Calculated properties

Formula	Space group	Case	measured	Method	Remark	Result
YCu2Si2	I4/mmm	at 16 GPa	-	PBEsol	-	lattice constant a 3.790 Å; lattice constant c 9.624 Å; density 6.539 g/cm³; mean distance to the nearest neighbour 2.399 Å; mean distance from the Y site to its 16 nearest neighbours 2.985 Å
L12 PuAl3	-	-	-	MACE-MPA-0 (machine-learned potential)	not the ground state	volume 19.5 Å³/atom
LuBiC3N6	No. 146	+1% (0001) biaxial strain	-	HSE06	-	computed smallest direct gap 4.066 eV; energy relative to the unstrained cell 0.605 meV/atom; mean in-plane stress, positive in tension 0.813 GPa
Zr2Pt2S6TeSe	No. 1	-	-	HSE06+D3(BJ)	-	computed band gap 0.77 eV
RhCu2Al4	Cmmm	+1% biaxial strain in the (001) plane	-	r2SCAN	-	density of states within about 0.2 eV of the Fermi level 0.228 states/eV per atom; mean in-plane stress, positive in tension 2.768 GPa
Tl2InBr4Cl	No. 107	-	-	r2SCAN	-	density 5.020 g/cm³; mean distance to the nearest neighbour 2.756 Å; lattice constant a 7.782 Å; lattice constant c 9.598 Å; mean distance from the Tl site to its 10 nearest neighbours 3.715 Å
FeCo4Ga5	P4/mmm	-	-	SevenNet-l3i5 (machine-learned potential)	-	shear modulus (Hill average) 56.66 GPa; Young's modulus (Hill average) 153.1 GPa; elastic constant C11 216.1 GPa; elastic constant C12 150.2 GPa; elastic constant C13 148.3 GPa; elastic constant C33 215.1 GPa
LaFeO3	No. 167	-	LaFeO3 (orthorhombic perovskite, Pnma): ordered moment 3.9 μB (for Fe)	PBEsol	-	density of states within about 0.2 eV of the Fermi level 0.556 states/eV per atom; spin polarisation near the Fermi level -62.95 %; largest spin moment on one atom 2.577 μB
In2GaAl5N8	No. 8	-	-	r2SCAN	without LO-TO splitting	highest zone-center phonon frequency 811 cm-1
SrPt2As	I-42d	-	-	r2SCAN	-	formation energy -0.79 eV/atom
LaBiIn2O6	No. 31	-0.5% (010) biaxial strain	-	HSE06	-	onset of strong absorption (10 per μm) 4.576 eV; reflectance at 589 nm 15.88 %; refractive index at 589 nm 2.325; extinction coefficient at 589 nm 0.000; refractive index at 193 nm 2.605; extinction coefficient at 193 nm 1.294
InGaAsSb	No. 156	-	-	r2SCAN	-	density of states within about 0.2 eV of the Fermi level 0.081 states/eV per atom
In4NAsBi2	No. 156	lattice parameters set to In4NAsSb2 values	-	HSE06	-	computed band gap 0.00 eV
Pt2FePd	No. 44	-	-	PBEsol+DMFT	-	computed band gap 0.00 eV
CuIr7	No. 225	-	-	SevenNet-0 (machine-learned potential)	-	volume 14.4 Å³/atom
YPdAl5	P4/mmm	-	-	rVV10	-	lowest optical phonon at the zone centre (negative if imaginary) 126.6 cm⁻¹